{"formula": "chalcopyrite AlAgS₂", "experiment": "volume = 20.80 Å³/atom (diffraction)", "xc": "HSEsol", "volume per atom [Å³/atom]": 20.7}
{"formula": "BaCrO4", "sg": "Pnma", "experiment": "volume = 15.38 Å³/atom (diffraction)", "xc": "vdW-DF-cx", "volume per atom [Å³/atom]": 15.1}
{"formula": "perovskite ZrBaS₃", "xc": "HSE06", "volume per atom [Å³/atom]": 24.9}
{"formula": "ScSI", "sg": "Pmmn", "xc": "MS2", "volume per atom [Å³/atom]": 31.6}
{"formula": "zinc-blende InSb", "sg": "F4̄3m", "experiment": "volume = 33.85 Å³/atom (diffraction)", "xc": "HSE06+D3", "volume per atom [Å³/atom]": 33.5}
{"formula": "hcp Dy", "sg": "P63/mmc", "experiment": "volume = 31.52 Å³/atom (diffraction)", "xc": "optB86b-vdW", "volume per atom [Å³/atom]": 30.5}
{"formula": "celestine (SrSO₄)", "experiment": "volume = 12.83 Å³/atom (diffraction)", "xc": "PET-OMATPES (a learned potential that was trained on r2SCAN), at its own relaxed structure and not DFT's", "volume per atom [Å³/atom]": 12.8}
{"formula": "chalcostibite CuSbS₂", "sg": "Pnma", "experiment": "volume = 20.70 Å³/atom (diffraction)", "xc": "AM05", "volume per atom [Å³/atom]": 20.1}
{"formula": "La2ZrS5", "sg": "Pnma", "experiment": "volume = 21.71 Å³/atom (100 K, diffraction)", "xc": "HSEsol", "volume per atom [Å³/atom]": 21.2}
{"formula": "SnHf₂C MAX phase", "xc": "vdW-DF2", "volume per atom [Å³/atom]": 18.6}
{"formula": "Fe2P-type Pd₂Ge", "xc": "BLYP", "volume per atom [Å³/atom]": 16.5}
{"formula": "NbBr5", "sg": "P-1", "experiment": "volume = 30.28 Å³/atom (215 K, diffraction)", "xc": "MS2", "volume per atom [Å³/atom]": 34.8}
{"formula": "monazite CePO₄", "experiment": "volume = 12.37 Å³/atom (diffraction)", "xc": "SCAN", "volume per atom [Å³/atom]": 12.5}
{"formula": "A-type Pr₂O₃", "sg": "P3̄m1", "experiment": "Pr2O3 (P321): volume = 15.40 Å³/atom (diffraction)", "xc": "PBEsol", "volume per atom [Å³/atom]": 15.5}
{"formula": "Nb₄Sr₅O₁₅", "sg": "P3̄c1", "experiment": "volume = 13.30 Å³/atom (293 K, diffraction)", "xc": "PBEsol", "volume per atom [Å³/atom]": 13.1}
{"formula": "cubic SrF₂", "experiment": "volume = 15.54 Å³/atom (diffraction)", "xc": "RPBE", "volume per atom [Å³/atom]": 17.7}
{"formula": "Ce₁₅B₈N₂₅", "sg": "R3̄c", "experiment": "volume = 13.38 Å³/atom (diffraction)", "xc": "revPBE", "volume per atom [Å³/atom]": 12.8}
{"formula": "MnCsBr₃", "sg": "P6₃/mmc", "experiment": "volume = 32.76 Å³/atom (diffraction)", "xc": "r2SCAN+D4", "volume per atom [Å³/atom]": 32.4}
{"formula": "Cs₃Sb₂I₉", "sg": "P3̄m1", "experiment": "volume = 45.73 Å³/atom (diffraction)", "xc": "rev-vdW-DF2", "volume per atom [Å³/atom]": 45.3}
{"formula": "Ba4Cu3Ge20", "sg": "Pm-3n", "experiment": "volume = 22.53 Å³/atom (diffraction)", "xc": "rVV10", "volume per atom [Å³/atom]": 24.0}
{"formula": "Hg₃Se₂Br₂", "sg": "C2/m", "experiment": "volume = 28.79 Å³/atom (diffraction)", "xc": "HSE06", "volume per atom [Å³/atom]": 31.7}
{"formula": "AgTlTe₂", "sg": "I4̄m2", "experiment": "volume = 29.23 Å³/atom (diffraction)", "xc": "BEEF-vdW", "volume per atom [Å³/atom]": 31.6}
{"formula": "cotunnite-type BaBr₂", "experiment": "volume = 33.90 Å³/atom (diffraction)", "xc": "r2SCAN+D4", "volume per atom [Å³/atom]": 34.1}
{"formula": "pyrite CoS₂", "experiment": "volume = 14.16 Å³/atom (295 K, diffraction)", "xc": "PBEsol", "volume per atom [Å³/atom]": 13.1}